Simulation summary

orthorhombic TaRuRhCo (Pmmm, No. 47), -1.5% uniaxial strain along [010] | PET-OMat-S (machine-learned potential) | lowest optical phonon at the zone centre (negative if imaginary) 128.9 cm⁻¹
MgZn2O3 (Cm) | LDA | electron effective mass 0.23 electron masses
GaSbSe2Te, two-dimensional crystal | HSE06 (remark: doubtful) | ionization energy 5.13 eV
NbTeF2 (P4/mmm), +2.4% biaxial strain in the (001) plane | PBEsol | density of states within about 0.2 eV of the Fermi level 0.613 states/eV per atom | mean Fermi velocity 4.358 10⁵ m/s | energy relative to the unstrained cell 16.71 meV/atom | mean in-plane stress, positive in tension 4.965 GPa
monoclinic Ni2InSb (P21, No. 4), at 3 GPa | r2SCAN | density of states within about 0.2 eV of the Fermi level 0.412 states/eV per atom
monoclinic Zr2TiGeO8 (Cm, No. 8), +3% biaxial strain in the (100) plane | TPSS (remark: doubtful) | hole mass (harmonic mean over directions) 5.879 m_e
cubic perovskite barium zirconate | AM05 | electron effective mass 0.47 electron masses
orthorhombic TiSi (titanium monosilicide) (Cmmm, No. 65), +1.6% biaxial strain in the (010) plane | PBEsol | longest distance from Si to its first shell of neighbours 2.777 Å | strain normal to the (010) plane -2.391 %
h-boron nitride (P63/mmc, No. 194), +1.6% uniaxial strain along [11-20], other dimensions held | SCAN | electron effective mass 0.53 electron masses
Pb2TiSnO6 (P4/mmm) | PBEsol (remark: doubtful) | electron effective mass 0.70 electron masses
rock salt molybdenum monocarbide, at 10 GPa | PBE | density of states within about 0.2 eV of the Fermi level 0.621 states/eV per atom | mean Fermi velocity 5.978 10⁵ m/s | enthalpy relative to the NiAs type structure 131.5 meV/atom
orthorhombic LaAlRu (Imma, No. 74), +1.5% biaxial strain in the (001) plane | PBE | lattice constant a 5.965 Å | lattice constant b 5.998 Å | lattice constant c 6.876 Å | density 7.207 g/cm³ | mean distance to the nearest neighbour 2.742 Å | shortest distance from La to its first shell of neighbours 2.776 Å
orthorhombic GaInAsSb (Pmm2, No. 25) | PBE | volume 29.7 Å³ per atom
monoclinic Zr3S2Se4 (C2/m, No. 12), on the lattice of Sn3S2Se4 | PBE+D3(BJ) | lowest optical phonon at the zone centre (negative if imaginary) 60.65 cm⁻¹
tetragonal Y2PdInPb4 (P4/mmm, No. 123) | PET-OMAD-S (machine-learned potential) (remark: without LO-TO splitting) | highest zone-center phonon 158 cm⁻¹
zircon thorium germanate, -1% uniaxial strain along [100] | r2SCAN | static dielectric constant 13.5
hexagonal PrVGe3 (P63/mmc, No. 194) | PBE | volume 19.3 Å³ per atom
orthorhombic Ti3MoAl8 (Amm2, No. 38) | PBEsol | computed band gap 0.00 eV
tetragonal ordered AlP0.5As0.5 (P-4m2, No. 115) | PBE | volume 22.2 Å³ per atom
tetragonal Ba2AlTaO6 (barium aluminum tantalate) (P4/mmm, No. 123) | SevenNet-0 (machine-learned potential) | shear modulus (Hill average) 96.47 GPa | Young's modulus (Hill average) 238.0 GPa | elastic constant C11 285.3 GPa | elastic constant C12 100.7 GPa | elastic constant C13 96.89 GPa | elastic constant C33 200.7 GPa
hexagonal MgIn2GeO6 (P-6m2, No. 187) | MACE-MPA-0 (machine-learned potential) | lowest optical phonon at the zone centre (negative if imaginary) 65.11 cm⁻¹
trigonal ordered NbSe1.5Te0.5 (P3m1, No. 156) | MACE-MPA-0 (machine-learned potential) (remark: doubtful: it includes the strain energy of another functional's geometry) | formation energy -0.72 eV per atom
trigonal Sn2GePb (P3m1, No. 156) | PBEsol | formation energy 0.17 eV per atom
ScInS3, two-dimensional crystal, on the lattice of ScInSe3 | PBE (remark: doubtful) | electron affinity 4.61 eV
orthorhombic TiNbSi4 (F222, No. 22), +1.6% uniaxial strain along [100], other dimensions held | PBE | density of states within about 0.2 eV of the Fermi level 0.260 states/eV per atom | energy relative to the unstrained cell 4.051 meV/atom | uniaxial stress, positive in tension 5.411 GPa
tetragonal CoNi4Si10 (I4/mmm, No. 139), +1% biaxial strain in the (001) plane | GFN1-xTB (tight binding) | energy relative to the unstrained cell 0.479 meV/atom | mean in-plane stress, positive in tension 0.503 GPa
monoclinic GaAlS3 (Cm, No. 8) | MACE-MPA-0 (machine-learned potential) (remark: without LO-TO splitting) | highest zone-center phonon 447 cm⁻¹
ScIrSi3 (I4mm) | MACE-MPA-0 (machine-learned potential) | lowest optical phonon at the zone centre (negative if imaginary) 91.34 cm⁻¹
cubic Cu3Ge (copper germanide) (Pm-3m, No. 221) | PBE | lattice constant a 3.726 Å | density 8.449 g/cm³ | mean distance to the nearest neighbour 2.635 Å
hexagonal InGaO3 (P63/mmc, No. 194), +0.8% biaxial strain in the (0001) plane | PBE | lattice constant a 3.396 Å | lattice constant c 12.13 Å | density 6.376 g/cm³ | mean distance to the nearest neighbour 2.022 Å | shortest distance from O to its first shell of neighbours 1.961 Å | longest distance from O to its first shell of neighbours 2.224 Å; vs observed: unstrained InGaO3 (P63/mmc): a = 3.31, c = 12.039 Å (diffraction)
tetragonal perovskite barium titanate, +1% biaxial strain in the (001) plane | PBEsol (remark: without LO-TO splitting) | highest zone-center phonon 509 cm⁻¹; vs observed: unstrained BaTiO3 (P4mm): highest zone-centre phonon = 519 cm⁻¹ (polycrystal, Raman)
CuZr (Cmcm) | AM05 | volume 16.8 Å³ per atom